PET-OMat-S (machine-learned potential) predicts that Li2Ag4ZnPb intermetallic [R-3m, No. 166] has a c44 of 12.19 GPa.
PET-OMat-S (machine-learned potential) gives titanium molybdenum chromium nitride (Ti2Mo5CrN8) [P3m1, No. 156] a c44 of 185.5 GPa.
MACE-MPA-0 (machine-learned potential) gives cobalt manganese phosphide (CoMnP) [P-62m, No. 189] a c44 of 113.1 GPa.
MACE-MPA-0 (machine-learned potential) gives WC-type niobium mononitride a c44 of 138.1 GPa.
PET-OMat-S (machine-learned potential) gives Al2PAs [R3m] a c44 of 37.72 GPa, a Poisson's ratio ν_H in the Hill approximation of 0.257, a Vickers hardness (empirical model) of 6.440 GPa, a longitudinal wave speed c_L in a polycrystal of 6.603 km s⁻¹, a transverse acoustic velocity v_T in polycrystalline form of 3.774 km s⁻¹ and a Debye temperature from elastic constants of 444.5 K.
DFT (PBEsol) gives magnesium tin telluride (MgSnTe2) [P4/mmm, No. 123] a c44 of 18.99 GPa, a Poisson's ratio ν_H in the Hill approximation of 0.255, a longitudinal wave speed c_L in a polycrystal of 3.976 km s⁻¹, a transverse acoustic velocity v_T in polycrystalline form of 2.280 km s⁻¹ and a Debye temperature from elastic constants of 245.2 K.
MACE-MPA-0+D3(BJ) (machine-learned potential) predicts that LiZnSbS4 [I-4, No. 82] (at 0.5 GPa) has a c44 of 29.22 GPa, a Poisson's ratio ν_H in the Hill approximation of 0.300, a longitudinal wave speed c_L in a polycrystal of 4.157 km s⁻¹, a transverse acoustic velocity v_T in polycrystalline form of 2.220 km s⁻¹ and a Debye temperature from elastic constants of 262.5 K.
PET-OMat-S (machine-learned potential) gives aluminum bismuth iron oxide (AlBi2FeO6) [R3, No. 146] a c44 of 47.13 GPa, a Poisson's ratio ν_H in the Hill approximation of 0.294, a longitudinal wave speed c_L in a polycrystal of 4.809 km s⁻¹, a transverse acoustic velocity v_T in polycrystalline form of 2.597 km s⁻¹ and a Debye temperature from elastic constants of 375.4 K.
MACE-MPA-0+D3(BJ) (machine-learned potential) gives magnesium scandium gallium oxide (MgScGaO4) [R3m, No. 160] a c44 of 69.39 GPa, a Poisson's ratio ν_H in the Hill approximation of 0.323, a longitudinal wave speed c_L in a polycrystal of 7.639 km s⁻¹, a transverse acoustic velocity v_T in polycrystalline form of 3.906 km s⁻¹ and a Debye temperature from elastic constants of 579.3 K.
SevenNet-0 (machine-learned potential) predicts that ordered Ge0.5Si0.5O2 [I-4, No. 82] has a c44 of 23.29 GPa, a Poisson's ratio ν_H in the Hill approximation of 0.133, a longitudinal wave speed c_L in a polycrystal of 4.447 km s⁻¹, a transverse acoustic velocity v_T in polycrystalline form of 2.894 km s⁻¹ and a Debye temperature from elastic constants of 374.5 K.
Stillinger-Weber (force field) gives ordered CdS0.75Se0.25 [P3m1, No. 156] a c44 of 36.02 GPa.
MACE-MPA-0 (machine-learned potential) gives NbGeC2 [P3m1] a c44 of 22.39 GPa.
MACE-MPA-0+D3(BJ) (machine-learned potential) predicts that ordered In0.75Ga0.25Te [P3m1, No. 156] has a c44 of 8.26 GPa and a Poisson's ratio ν_H in the Hill approximation of 0.271.
PET-MAD-S 1.6 (machine-learned potential) gives GeCuPF [P4/mmm, No. 123] (on the lattice of SnCuPF) a c44 of 31.75 GPa, a Poisson's ratio ν_H in the Hill approximation of 0.215, a longitudinal wave speed c_L in a polycrystal of 4.051 km s⁻¹, a transverse acoustic velocity v_T in polycrystalline form of 2.441 km s⁻¹ and a Debye temperature from elastic constants of 310.2 K.
PET-OMAD-S (machine-learned potential) gives Cd3Be3S4Se2 [P3m1, No. 156] a c44 of 20.58 GPa.
MACE-MPA-0 (machine-learned potential) gives Al5BAs6 [P3m1, No. 156] a c44 of 26.57 GPa, a Poisson's ratio ν_H in the Hill approximation of 0.321, a Vickers hardness (empirical model) of 4.850 GPa, a longitudinal wave speed c_L in a polycrystal of 5.717 km s⁻¹, a transverse acoustic velocity v_T in polycrystalline form of 2.934 km s⁻¹ and a Debye temperature from elastic constants of 348.8 K.
SevenNet-0 (machine-learned potential) gives CuZnO2 [P-4m2] a c44 of 41.11 GPa, a Poisson's ratio ν_H in the Hill approximation of 0.421, a longitudinal wave speed c_L in a polycrystal of 5.477 km s⁻¹, a transverse acoustic velocity v_T in polycrystalline form of 2.019 km s⁻¹ and a Debye temperature from elastic constants of 297.2 K.
MACE-MPA-0 (machine-learned potential) predicts that osmium aluminum carbide (Os6Al2C) [P4/mmm, No. 123] has a c44 of 84.56 GPa, a Poisson's ratio ν_H in the Hill approximation of 0.387, a longitudinal wave speed c_L in a polycrystal of 4.803 km s⁻¹, a transverse acoustic velocity v_T in polycrystalline form of 2.064 km s⁻¹ and a Debye temperature from elastic constants of 290.7 K.
MACE-MPA-0 (machine-learned potential) gives HfNb2CN2 [I4mm] a c44 of 92.46 GPa, a Poisson's ratio ν_H in the Hill approximation of 0.306, a longitudinal wave speed c_L in a polycrystal of 6.943 km s⁻¹, a transverse acoustic velocity v_T in polycrystalline form of 3.673 km s⁻¹ and a Debye temperature from elastic constants of 543.6 K.
MACE-MPA-0 (machine-learned potential) gives IrAgNiAl9 intermetallic [P4mm, No. 99] a c44 of 12.97 GPa.
Experiment gives W (Im-3m) a C44 of 151 GPa (bcc, single crystal, 298 K). DFT (r2SCAN) predicts that W (tungsten) [Im-3m, No. 229] has a c44 of 151.8 GPa.
SevenNet-l3i5 (machine-learned potential) gives GeSi11 [P3m1] a c44 of 35.83 GPa.
In experiments on Ag (Fm-3m), the C44 is 46.12 GPa (single crystal, 293 K, adiabatic), the Poisson's ratio is 0.37 (fcc, 298 K), the longitudinal speed of sound is 3.65 km/s (polycrystal, 295 K), the transverse speed of sound is 1.6 km/s (isotropic) and the Debye temperature is 225 K (bulk). DFT (PBE) gives Ag [Fm-3m] a c44 of 41.52 GPa, a Poisson's ratio ν_H in the Hill approximation of 0.362, a longitudinal wave speed c_L in a polycrystal of 3.560 km s⁻¹, a transverse acoustic velocity v_T in polycrystalline form of 1.655 km s⁻¹ and a Debye temperature from elastic constants of 212.3 K.
PET-MAD-S 1.6 (machine-learned potential) predicts that ordered GaP0.5As0.5 [P-4m2, No. 115] (on the lattice of Al2PAs) has a c44 of 57.04 GPa, a Poisson's ratio ν_H in the Hill approximation of 0.228, a longitudinal wave speed c_L in a polycrystal of 5.189 km s⁻¹, a transverse acoustic velocity v_T in polycrystalline form of 3.081 km s⁻¹ and a Debye temperature from elastic constants of 364.1 K.
PET-OMAD-S (machine-learned potential) gives Cd6PAs3 [R-3m] a c44 of 14.86 GPa.
PET-OMat-S (machine-learned potential) predicts that cesium iron zirconium fluoride (Cs2Fe3ZrF12) [R-3m, No. 166] has a c44 of 16.05 GPa, a Poisson's ratio ν_H in the Hill approximation of 0.281, a longitudinal wave speed c_L in a polycrystal of 3.728 km s⁻¹, a transverse acoustic velocity v_T in polycrystalline form of 2.056 km s⁻¹ and a Debye temperature from elastic constants of 258.1 K.
SevenNet-l3i5+D3(BJ) (machine-learned potential) gives ordered Cd0.75Zn0.25Se0.5Te0.5 [P3m1, No. 156] a c44 of 10.77 GPa, a Poisson's ratio ν_H in the Hill approximation of 0.378, a longitudinal wave speed c_L in a polycrystal of 3.319 km s⁻¹, a transverse acoustic velocity v_T in polycrystalline form of 1.472 km s⁻¹ and a Debye temperature from elastic constants of 159.0 K.
DFT (PBEsol) predicts that MgSnN2 (magnesium tin nitride) [R3m, No. 160] has a c44 of 43.96 GPa, a Poisson's ratio ν_H in the Hill approximation of 0.302, a longitudinal wave speed c_L in a polycrystal of 6.241 km s⁻¹, a transverse acoustic velocity v_T in polycrystalline form of 3.321 km s⁻¹ and a Debye temperature from elastic constants of 457.7 K.
PET-MAD-S 1.6+D3(BJ) (machine-learned potential) gives ordered Cd0.25Zn0.75S [P3m1, No. 156] a c44 of 20.29 GPa.
PET-OMat-S (machine-learned potential) predicts that titanium hafnium carbide (Ti4Hf2C5) [R-3m, No. 166] has a c44 of 118.5 GPa.
DFT (PBE) predicts that YScN2 [P4/mmm] has a c44 of 138.4 GPa.
EAM (force field) predicts that L10 CoPt [P4/mmm, No. 123] has a c44 of 97.47 GPa, a Poisson's ratio ν_H in the Hill approximation of 0.371, a longitudinal wave speed c_L in a polycrystal of 4.457 km s⁻¹, a transverse acoustic velocity v_T in polycrystalline form of 2.019 km s⁻¹ and a Debye temperature from elastic constants of 289.1 K.